DFT results

Within PET-OMAD-S+D3(BJ) (machine-learned potential), YAgO2 in P63/mmc (+1.2% biaxial strain in the (0001) plane) is found to have a cell volume per atom of 16 Å³ per atom.

hexagonal gadolinium oxide in P-3m1, trigonal was studied in DFT-PBEsol, where its cell volume per atom equals 14 Å³ per atom. As measured, Gd2O3 (Ia-3) has a volume of 15.70 Å³/atom (diffraction).

Within PET-OMat-S (machine-learned potential), hexagonal AlNiY in P-62m, hexagonal is found to have a cell volume per atom of 18 Å³ per atom.

orthorhombic CuNi4Co2Fe in Pmm2, orthorhombic was studied in DFT-PBEsol, where its cell volume per atom equals 11 Å³ per atom.

Within DFT-PBE, hexagonal AgMo2KC2 in P-6m2, hexagonal (-0.75% strain applied along the [0001] axis) is found to have a cell volume per atom of 16 Å³ per atom.

Within DFT-PBEsol, In4AlBAs6 in P3m1 is found to have a cell volume per atom of 25 Å³ per atom.

trigonal Pd2Mg2LiNaH6 in P-3m1, trigonal was studied in DFT (r2SCAN), where its cell volume per atom equals 11 Å³ per atom.

Within vdW-DF, monoclinic ordered CuCl0.25I0.75 in Cm, monoclinic (at p = 0.5 GPa) is found to have a cell volume per atom of 29 Å³ per atom.

Within MACE-MPA-0+D3(BJ) (machine-learned potential), orthorhombic ScGaMgO4 in Imma, orthorhombic is found to have a cell volume per atom of 11 Å³ per atom.

Within DFT-PBEsol, orthorhombic Sn8CuAg in C222, orthorhombic is found to have a cell volume per atom of 24 Å³ per atom.

Within optB88-vdW, W2SeTe3 in P3m1 (+3.6% biaxial strain in the (0001) plane) is found to have a cell volume per atom of 27 Å³ per atom.

Within DFT (r2SCAN), ZnCd3Te4 in P-43m is found to have a cell volume per atom of 34 Å³ per atom.

cubic PbRh6Eu12 in Im-3, cubic was studied in PBE+U, where its cell volume per atom equals 31 Å³ per atom.

Within SevenNet-l3i5+D3(BJ) (machine-learned potential), CdZn3O4 in Amm2 is found to have a cell volume per atom of 13 Å³ per atom.

Within PBE+D3(BJ), hexagonal Mo3TaS8 in P-6m2, hexagonal (+1.5% biaxial strain parallel to (0001)) is found to have a cell volume per atom of 18 Å³ per atom.

B2NAs in P3m1 was studied in DFT (LDA), where its cell volume per atom equals 12 Å³ per atom.